C5H6ClNO4S2 (P21/c): theory against experiment

Volume: calculated: r2SCAN+rVV10 11.91 Å³/atom | measured: 12.52 Å³/atom (173 K, diffraction)